Calculated properties

Measurements on unstrained RbF (Fm-3m) find a static permittivity of 6.48 (293 K). We ran PBEsol+D3(BJ) on B1 RbF (ε_[001] = +2%, uniaxial) and found that its static dielectric constant is 6.6.